{"formula": "NiNa2O2", "sg": "Immm, no. 71", "case": "neutral Na-on-Ni antisite, 35-atom cell", "xc": "GGA-PBEsol", "calculated largest gap near EF [eV]": 0.818, "calculated E_LUMO − E_HOMO [eV]": 0.000}
{"formula": "AlGaO3", "sg": "P1, no. 1", "case": "neutral vacancy on the O sublattice (site 2 of 6), 30-atom cell, from the pure elements", "xc": "GGA-PBE", "formation energy [eV]": 6.27}
{"formula": "AlLuLa2O6", "sg": "C2/m, no. 12", "xc": "SevenNet-0 (machine-learned potential)", "cell volume per atom [Å3/atom]": 12.9}
{"formula": "ReMoNbS6", "case": "sheet", "xc": "HSE", "valence band maximum below the vacuum level [eV]": 6.12}
{"formula": "spinel Co2CuS4", "xc": "MS2", "calculated VBM–CBM gap [eV]": 0.00, "measured": "band gap 0 eV (a metal, no gap)"}
{"formula": "MoWSeTe3", "sg": "P3m1, no. 156", "case": "As-on-Te substitution (site 2 of 3), 1 in 12", "xc": "rev-vdW-DF2", "remark": "doubtful", "ΔE_sub [eV]": 0.64}
{"formula": "TiCoLi2O4", "sg": "C2/m, no. 12", "xc": "GGA-PBE", "heat of formation [eV atom⁻¹]": -2.10}
{"formula": "Mg3As2P4", "sg": "P-43m", "xc": "WC", "cell volume per atom [Å3/atom]": 22.7}
{"formula": "scheelite-type WPbO4", "sg": "I4_1/a, no. 88", "case": "(001) slab, 8.7 Å film", "xc": "HSE06@PBE", "valence band maximum below the vacuum level [eV]": 7.34}
{"formula": "BiSbTe3", "sg": "C2/m, no. 12", "case": "sheet, 1 layer", "xc": "LDA", "remark": "doubtful: it includes the strain energy of another functional's geometry", "heat of formation [eV atom⁻¹]": -0.09}
{"formula": "Sn4CdZnMg2O12", "sg": "Pm, no. 6", "xc": "SevenNet-0 (machine-learned potential)", "cell volume per atom [Å3/atom]": 11.8}
{"formula": "BN", "case": "sheet", "xc": "HSE", "E_vac − E_CBM [eV]": 1.00}
{"formula": "TiAl3O6", "sg": "R3", "case": "neutral Ti vacancy, 40-atom cell, from the pure elements", "xc": "r2SCAN+D3(BJ)", "remark": "doubtful: it includes the strain energy of another functional's geometry", "formation energy [eV]": 1.71}
{"formula": "Hg2MgS2Se", "sg": "P3m1, no. 156", "xc": "GGA-PBEsol", "heat of formation [eV atom⁻¹]": -0.56}
{"formula": "CoRhFe2", "sg": "Fm-3m, no. 225", "case": "(110) slab, 4.1 Å film", "xc": "GGA-PBEsol", "mean distance to the closest neighbouring atom [Å]": 2.406, "height difference between the highest and lowest nuclei in the film [Å]": 2.076, "minimum interatomic distance [Å]": 2.388}
{"formula": "MoN", "sg": "Amm2, no. 38", "case": "W-on-Mo substitution, under -3% of biaxial strain in the (10-10) plane, 12.5% W", "xc": "GGA-PBE", "N(E) within ~0.4 eV of EF [states/eV per atom]": 0.506}
{"formula": "Na2S", "sg": "Pnma", "case": "(010) surface, 10.8 Å film", "xc": "HSE", "calculated Eg (direct) [eV]": 2.718}
{"formula": "FeCo", "sg": "Cmmm, no. 65", "xc": "SevenNet-0 (machine-learned potential)", "remark": "doubtful: it relaxed to a cell whose proportions differ from the given one's by over 8%", "heat of formation [eV atom⁻¹]": -0.06}
{"formula": "Ga5As4Sb", "sg": "Cm", "xc": "HSE06@PBE", "calculated Eg (direct) [eV]": 0.942}
{"formula": "VGaSr2O6", "sg": "Fm-3m, no. 225", "case": "neutral Ga-on-vanadium antisite, 40-atom cell", "xc": "r²SCAN", "highest spin magnetic moment among all atomic sites [μB]": 0.005}
{"formula": "4H-PbI2", "sg": "P63mc", "case": "sheet, 2 layers", "xc": "PBE+D3(BJ)", "me* [m0]": 0.26}
{"formula": "AuAg3Al12", "sg": "Im-3m, no. 229", "xc": "WC", "remark": "doubtful: it includes the strain energy of another functional's geometry", "mixing enthalpy with respect to Pm-3m Al3Ag and Pm-3m Al3Au [meV atom⁻¹]": 1.422}
{"formula": "3R graphite (C)", "xc": "SCC-DFTB+LJ (tight binding)", "calculated E_LUMO − E_HOMO [eV]": 0.040}
{"formula": "SnGeN2", "sg": "Ima2", "case": "(010) surface, 11.5 Å film", "xc": "GGA-PBEsol", "valence band maximum below the vacuum level [eV]": 4.51}
{"formula": "CaBaSi4", "sg": "C222_1, no. 20", "case": "(110) slab, 13.0 Å film", "xc": "WC", "work function [eV]": 2.42}
{"formula": "CdBaPF", "sg": "P4/nmm, no. 129", "case": "(100) slab, 8.7 Å film", "xc": "r2SCAN+D3(BJ)", "valence band maximum below the vacuum level [eV]": 3.70}
{"formula": "Zn2PI", "sg": "R3m", "case": "sheet, 2 layers", "xc": "PBE+D3(BJ)", "remark": "doubtful", "valence band maximum below the vacuum level [eV]": 4.44}
{"formula": "NbSiC2", "sg": "P6_3mc, no. 186", "case": "(10-10) slab, 8.3 Å film", "xc": "r2SCAN+rVV10", "remark": "doubtful: it includes the strain energy of another functional's geometry", "E_surf [J/m2]": 1.84}
{"formula": "Cs2LiIrC6N6", "sg": "Fm-3m", "xc": "rev-vdW-DF2", "calculated largest gap near EF [eV]": 5.205, "calculated E_LUMO − E_HOMO [eV]": 5.205}
{"formula": "Ga2TeSe", "sg": "P-3m1", "case": "sheet, 1 layer", "xc": "vdW-DF-cx", "calculated VBM–CBM gap [eV]": 1.34, "measured": "GaTe0.5Se0.5 (alloy, monoclinic, C2/m): band gap 1.8 eV (nanostructure, photoluminescence)"}
{"formula": "W3Ta2Ge2Si8", "sg": "Fmm2, no. 42", "case": "Bi-on-Ge substitution, 25% Bi", "xc": "GGA-PBEsol", "N(E) within ~0.4 eV of EF [states/eV per atom]": 0.261}
{"formula": "diamond cubic Si", "case": "(001) slab, 20.5 Å film, hydrogen-capped", "xc": "GGA-PBE", "valence band maximum below the vacuum level [eV]": 4.83}